First-principles data

L12 TiPd3, +3% uniaxial strain along [111] | AM05 | volume 15 Å³ per atom; vs observed: unstrained TiPd3 (Pm-3m): volume 13.94 Å³/atom (diffraction)
SrNiSiN in P4/nmm | r2SCAN | formation energy -0.9 eV per atom
AuSn in P21/m | PBEsol (remark: without LO-TO splitting) | highest zone-center phonon 144 cm⁻¹
La2MnO4 in I4/mmm, tetragonal, at 16 GPa | HSE06 | highest zone-centre vibration of the computed cell 724.1 cm⁻¹ | largest spin moment on one atom 2.643 μB
Ti3GeTe8 in P2, monoclinic | r2SCAN+SOC | density of states within about 0.4 eV of the Fermi level 0.569 states/eV per atom
ScGaCO in R-3m, rhombohedral | DD-RSH-CAM | calculated band gap 1.6 eV
Zr3Rh2AuAl3 in P-62m, hexagonal | rMS-RPBEl (remark: doubtful: the average over energy may be far from the value at the Fermi level itself, and can even change the other way) | density of states within about 0.2 eV of the Fermi level 0.380 states/eV per atom
Hf2ZrSnSe8 in P3m1, +1.2% shear strain between [11-20] and [0001] | r2SCAN+D3(BJ) (remark: without LO-TO splitting) | highest zone-center phonon 267 cm⁻¹
Ca4OS3 in Pmn2_1, orthorhombic, +1.2% shear strain between [100] and [010] | r2SCAN | lowest optical phonon at the zone centre (negative if imaginary) 44.21 cm⁻¹
AlTeSe in P1 | AM05 (remark: doubtful: it includes the strain energy of another functional's geometry) | formation energy -0.4 eV per atom
ordered SnS0.6Se0.4 in C2/m, monoclinic | PET-OMAD-S (machine-learned potential) (remark: without LO-TO splitting) | highest zone-center phonon 188 cm⁻¹
Sr2AlAu in Amm2 | PBEsol (remark: without LO-TO splitting) | highest zone-center phonon 271 cm⁻¹